Computed values

Task: estimate the HSE result for PbGe5Se6 in No. 189.
Answer: computed band gap 0.00 eV

Q: What does rev-vdW-DF2 give for a sheet of BaBi2O4 (barium bismuth oxide) in No. 12 (1 ML)?
A: The computed band gap is 3.22 eV.

Task: estimate the HISS result for the (0 1 0) surface plane of Fe-Co-Al compound FeCo5Al6 in No. 65 (slab thickness = 18.0 Å).
Answer: computed band gap 0.00 eV

Q: What does HISS give for a (10-11) film of SrZn2 (about 14 Å thick)?
A: The computed band gap is 0.00 eV.

Task: estimate the HSE result for SmRhO3 in Pnma.
Answer: computed band gap 2.39 eV

Task: estimate the r2SCAN+rVV10 result for ZrCo4Ge6 in I-42m.
Answer: computed band gap 0.00 eV

Task: estimate the vdW-DF-cx result for ordered Ga2SiSe0.5S0.5 in No. 82.
Answer: computed band gap 1.13 eV

Task: estimate the HSE result for the (0 1 0) surface plane of Zr2Ru3PdSi3 (zirconium ruthenium palladium silicide) in No. 38 (slab thickness = 5.4 Å).
Answer: computed band gap 0.00 eV

Task: estimate the r²SCAN result for the (1 1 0) surface plane of Ti-Pd-Cu-In compound TiPdCuIn in No. 216 (slab thickness = 6.7 Å).
Answer: computed band gap 0.00 eV

Q: What does HSE give for the (1 1 0) surface plane of Zr-Co-Al compound ZrCo2Al in No. 225 (slab thickness = 8.5 Å)?
A: The computed band gap is 0.00 eV.

Q: What does WC give for the (1 0 0) surface plane of V-W compound VW in No. 65 (slab thickness = 4.6 Å)?
A: The computed band gap is 0.00 eV.

Q: What does HSE give for the (11-20) surface plane of Sr2NiGe (strontium nickel germanide) in No. 160 (slab thickness = 6.3 Å)?
A: The computed band gap is 0.00 eV.

Task: estimate the TM result for a (010) film of Mg-In-Sn compound MgIn3Sn2 (~14 Å thick, indexed on the ordered crystal's axes, outermost Sn replaced by Ga).
Answer: computed band gap 0.00 eV

Task: estimate the HISS result for In3Sn in I4/mmm.
Answer: computed band gap 0.00 eV

Task: estimate the HSE result for a (001) film of Ta-Pd compound TaPd2 (t ≈ 12 Å, outermost Pd atoms replaced with Ni).
Answer: computed band gap 0.00 eV

Task: estimate the optB88-vdW result for the (10-10) surface plane of ordered W0.625Mo0.375 in No. 155 (slab thickness = 6.1 Å).
Answer: computed band gap 0.00 eV

Task: estimate the HSE result for the (1 0 0) surface plane of Pt-Pd compound PtPd3 in No. 139 (slab thickness = 7.8 Å).
Answer: computed band gap 0.00 eV

Task: estimate the SCAN result for LiAgLu2Te4 (lithium silver lutetium telluride) in No. 10.
Answer: computed band gap 0.93 eV

Task: estimate the DD-RSH-CAM result for MgV2O6 (magnesium metavanadate) in No. 12.
Answer: computed band gap 5.67 eV

Task: estimate the HSEsol result for a (110) film of Ca-Pd-Au compound Ca5PdAu4 (t ≈ 8 Å, outermost Au atoms replaced with Cu).
Answer: computed band gap 0.00 eV

Q: What does AM05 give for the (11-20) surface plane of Ni-Au-Cu-Sn compound Ni2Au3CuSn6 in No. 162 (slab thickness = 7.2 Å)?
A: The computed band gap is 0.00 eV.

Task: estimate the r²SCAN result for the (1 1 0) surface plane of vacancy-ordered double perovskite cesium zirconium chloride (slab thickness = 14.6 Å).
Answer: computed band gap 4.03 eV
As measured, Cs2ZrCl6 (Fm-3m) has an optical gap of 4.77 eV (nanostructure, UV-visible absorption onset).

Task: estimate the r²SCAN result for La2YAlO6 (lanthanum yttrium aluminum oxide) in No. 14.
Answer: computed band gap 4.93 eV

Task: estimate the MGGAC result for monoclinic Cu2SiS3.
Answer: computed band gap 1.99 eV
Experiment gives it a band gap of 2.56 eV (powder).

Q: What does CAM-B3LYP give for rhombohedral perovskite potassium niobate?
A: The computed band gap is 7.01 eV.

Task: estimate the HSE result for Ba3La4O9 (barium lanthanum oxide) in No. 146.
Answer: computed band gap 4.43 eV

Task: estimate the evGW0@PBEsol result for delafossite silver indium oxide in No. 166.
Answer: computed band gap 1.58 eV
Experiment gives it a band gap of 2.1 eV (3-layer polytype, powder, diffuse reflectance).

Task: estimate the r2SCAN+D3(BJ)-ATM result for the (110) surface of Ta4Ru in I4/m (5.1 Å film).
Answer: computed band gap 0.00 eV

Task: estimate the GGA-PBEsol result for Pd2NiGe4 (palladium nickel germanide) in No. 166.
Answer: computed band gap 0.00 eV

Task: estimate the LDA result for the (10-10) surface of NiCu5 in P-3m1 (8.7 Å film).
Answer: computed band gap 0.00 eV

Task: estimate the HSE result for the (11-20) surface plane of LiLuTe2 (lithium lutetium telluride) in No. 164 (slab thickness = 4.2 Å).
Answer: computed band gap 2.56 eV

Q: What does r²SCAN give for the (0 0 1) surface plane of AgCuF3 (silver copper fluoride) in No. 62 (slab thickness = 11.0 Å)?
A: The computed band gap is 0.50 eV.